When a (010)-oriented slab of ordered Ta0.25Nb0.75Ru (roughly 12 angstroms thick, using the ordered phase's crystallographic axes, outermost niobium atoms replaced by tungsten) is calculated with DFT (PBEsol), the electron work function is 4.9 eV.
When a (001) slab of manganosite (manganous oxide) (d_slab = 13.3 Å) is calculated with DFT (PBEsol) (remark: not the ground state; doubtful: it includes the strain energy of another functional's geometry), the surface energy σ is 0.8 J/m².
We ran DFT (PBEsol) on a (001) slab of Ti2CrN3 (Immm, No. 71) (d_slab = 13.2 Å) and found that its mean nearest-neighbor separation is 2.029 Å, its slab thickness between the outermost nuclei is 11.70 Å and its minimum interatomic distance is 1.965 Å.
When a neutral boron vacancy defect in manganese diboride (P6/mmm, No. 191) (24-atom cell, B-rich growth conditions) is calculated with DFT (PBEsol), the formation energy E_f is 0.6 eV.
We ran DFT (PBEsol) on HfTa4C5 (C2/m) and found that its lattice parameter along the a axis is 10.48 Å, its unit-cell edge length b is 3.159 Å and its lattice parameter c is 7.750 Å.
When HfTiGe2 (P21/m) is calculated with DFT (PBEsol), the lattice parameter along the a axis is 5.203 Å, the unit-cell edge length b is 3.803 Å, the lattice parameter c is 6.782 Å, the volumetric mass density is 9.198 g/cm³, the mean nearest-neighbor separation is 2.611 Å and the conventional unit cell angle β is 90.44 deg.
When a (100) slab of ferroelectric orthorhombic hafnium(IV) oxide (d_slab = 7.8 Å) is calculated with DFT (PBEsol), the surface energy σ is 1.5 J/m².
We ran DFT (PBEsol) on NaZrAl4 (Pm, No. 6) and found that its lattice parameter along the a axis is 5.103 Å, its unit-cell edge length b is 2.973 Å and its lattice parameter c is 7.704 Å.
We ran MACE-MPA-0 (machine-learned potential) on a (11-20) slab of Ga3PAsSb (P3m1, No. 156) (d_slab = 6.1 Å) and found that its surface energy σ is 0.5 J/m².
We ran SevenNet-l3i5 (machine-learned potential) on FeCo2Ni (P4/mmm) (remark: without LO-TO splitting) and found that its top zone-centre optical mode is 348 cm^-1.
We ran PET-OMat-S (machine-learned potential) on YLuV2O8 (I-4, No. 82) and found that its Voigt–Reuss–Hill shear modulus is 56.91 GPa, its VRH Young's modulus is 150.9 GPa, its largest normal-mode wavenumber at the simulation cell's Brillouin-zone center is 801.8 cm^-1, its mixing enthalpy with respect to I41/a LuVO4 and I41/a YVO4 is 1.903 meV per atom, its Hill-averaged Poisson ratio is 0.326 and its aggregate compressional wave velocity V_P is 6.183 km s⁻¹.
When copper incorporated on the silver sublattice in AgAu (R-3m, No. 166) (1 out of 16) is calculated with PET-OMat-S (machine-learned potential), the substitutional energy is 0.3 eV.
When CoPdNi6Ge4Si4 (Cm, No. 8) is calculated with PET-OMat-S (machine-learned potential), the Voigt–Reuss–Hill shear modulus is 58.86 GPa, the VRH Young's modulus is 156.0 GPa, the largest normal-mode wavenumber at the simulation cell's Brillouin-zone center is 390.5 cm^-1, the mixing enthalpy with respect to Pm PdNi3Ge2Si2 and Pm CoNi3Ge2Si2 is 3.165 meV per atom, the Hill-averaged Poisson ratio is 0.325 and the aggregate compressional wave velocity V_P is 5.606 km s⁻¹.
We ran r2SCAN+D3(BJ) on MoSSe (P3m1, No. 156) and found that its mean atomic volume is 19 A^3/atom.
We ran DFT (PBE) on a (101) slab of MgHg2 (I4/mmm, No. 139) (d_slab = 10.5 Å) (remark: doubtful: it includes the strain energy of another functional's geometry) and found that its surface energy σ is 0.4 J/m².
We ran AM05 on Cs2GaBSe6 (P21) and found that its mean atomic volume is 32 A^3/atom.
When a neutral gallium antisite on the indium site in InGaO3 (R-3, No. 148) (supercell size: 40 atoms) is calculated with DFT (PBEsol), the mean outward NN displacement Δr around the defect is -0.110 Å and the displacement d_max of the most displaced host atom is 0.155 Å.
When In5Sn (R32) (under +2% of biaxial strain in the (0001) plane) is calculated with DFT (PBEsol), the density of states within about 0.4 eV of the Fermi energy is 0.485 states/eV per atom.
We ran vdW-DF-cx on a (001) slab of frohbergite (iron ditelluride) (d_slab = 7.8 Å) (remark: doubtful) and found that its theoretical E_g is 0.0 eV. In the lab, bulk FeTe2 (Pnnm) shows a band gap of 0.35 eV (electrical transport).
When the (10-10) surface of hcp Al (P63/mmc) (9.8 Å film) is calculated with MEAM (force field), the surface energy σ is 0.6 J/m². Experimentally, Al (Fm-3m) has a mean surface energy of 1.08 J/m² (polycrystal).
When Pb3C2Ge (P3m1, No. 156) is calculated with DFT (PBE), the density of states within about 0.2 eV of the Fermi energy is 0.210 states/eV per atom.
When the (110) surface of NiFe (P4mm) (3.5 Å film) is calculated with DFT (PBE), the mean nearest-neighbor separation is 2.418 Å, the slab thickness between the outermost nuclei is 1.772 Å and the minimum interatomic distance is 2.400 Å.
We ran DFT (PBEsol) on TiWSi4 (F222, No. 22) and found that its density of states within about 0.4 eV of the Fermi energy is 0.337 states/eV per atom.
When the (11-20) surface of Ga2Al3As5 (Cm) (4.0 Å film) is calculated with r2SCAN meta-GGA, the E_vac − E_CBM is 3.6 eV.